Calculated properties

At the r2SCAN+rVV10 level, AsS2 [#6] shows a mean atomic volume of 24.1 Å³/atom. According to r²SCAN, Sr4PNI2 [#10] has a mean atomic volume of 31.0 Å³/atom. According to r2SCAN+rVV10, KAgPtCl6 [#146] has a mean atomic volume of 23.6 Å³/atom. According to r²SCAN, Ta3Ni4Sn4 [#121] has a mean atomic volume of 18.9 Å³/atom. At the r²SCAN level, Zr4Ir2In5 [P2/m] shows a mean atomic volume of 21.3 Å³/atom. According to r²SCAN, Li5O2(OH) [P-1] has a mean atomic volume of 8.0 Å³/atom. At the PBE level, RbAu2Ge2 [#63] shows a mean atomic volume of 27.9 Å³/atom. According to r2SCAN+rVV10, SrLa2C6 [#69] has a mean atomic volume of 17.3 Å³/atom. At the r²SCAN level, Ca3(CN2)S2 [#164] shows a mean atomic volume of 19.0 Å³/atom. At the r²SCAN level, BaTh3Ag2Ge4 [#166] shows a mean atomic volume of 26.8 Å³/atom. According to PBEsol, Mg4Rh7P6 [#229] has a mean atomic volume of 14.0 Å³/atom. When Mg4Rh7P6 (Im-3m) is measured, the volume is 14.18 Å³/atom (diffraction). According to r2SCAN+rVV10, EuAgBi [#194] has a mean atomic volume of 27.8 Å³/atom. As measured, EuAgBi (P63/mmc) has a volume of 27.94 Å³/atom (diffraction). According to r2SCAN+rVV10, Ga2TeS2 [#109] has a mean atomic volume of 25.4 Å³/atom. At the r2SCAN+U level, hexagonal SrNiO3 shows a mean atomic volume of 11.9 Å³/atom. At the r²SCAN level, Mg2Rh2PdSn4 [P3m1] shows a mean atomic volume of 20.8 Å³/atom. At the r2SCAN+rVV10 level, CdZnSeS [#160] shows a mean atomic volume of 23.7 Å³/atom. According to r²SCAN, TlMgP3O9 [#188] has a mean atomic volume of 13.7 Å³/atom. At the r²SCAN level, beta-Ca2SiO4 shows a mean atomic volume of 12.3 Å³/atom. Experiment gives it a volume of 12.37 Å³/atom (diffraction). At the r2SCAN+rVV10 level, LiSb2AsO8 [#65] shows a mean atomic volume of 10.4 Å³/atom. According to r²SCAN, LaScSi [#129] has a mean atomic volume of 25.6 Å³/atom. According to r²SCAN, rock-salt MgSe [#225] has a mean atomic volume of 20.5 Å³/atom. At the r2SCAN+rVV10 level, Ta3N5 [Cmcm] shows a mean atomic volume of 12.7 Å³/atom. In the lab, it shows a volume of 12.82 Å³/atom (diffraction). At the r2SCAN+rVV10 level, TlSrCl3 [#62] shows a mean atomic volume of 28.8 Å³/atom. According to r²SCAN, Ba2ZnGe2S7 [#113] has a mean atomic volume of 27.3 Å³/atom. According to r²SCAN, La2Pt2InSnGe2 [#71] has a mean atomic volume of 22.9 Å³/atom. According to PBE, BaRh [#194] has a mean atomic volume of 30.5 Å³/atom. At the r2SCAN+rVV10 level, Rb2PbTe2 [#62] shows a mean atomic volume of 43.5 Å³/atom. At the PBE level, SrLa3Sb2 [#129] shows a mean atomic volume of 34.0 Å³/atom. At the r²SCAN level, BaPb3ZnF10 [I4mm] shows a mean atomic volume of 15.7 Å³/atom. According to r2SCAN+rVV10, CsSnCl3 [R3m] has a mean atomic volume of 34.0 Å³/atom. When CsSnCl3 (Pm-3m) is measured, the volume is 33.35 Å³/atom (diffraction). According to r²SCAN, LaHfTa5Mo3 [Cmcm] has a mean atomic volume of 19.4 Å³/atom. At the LDA level, Ti2Mo5S13 [#146] shows a mean atomic volume of 16.6 Å³/atom.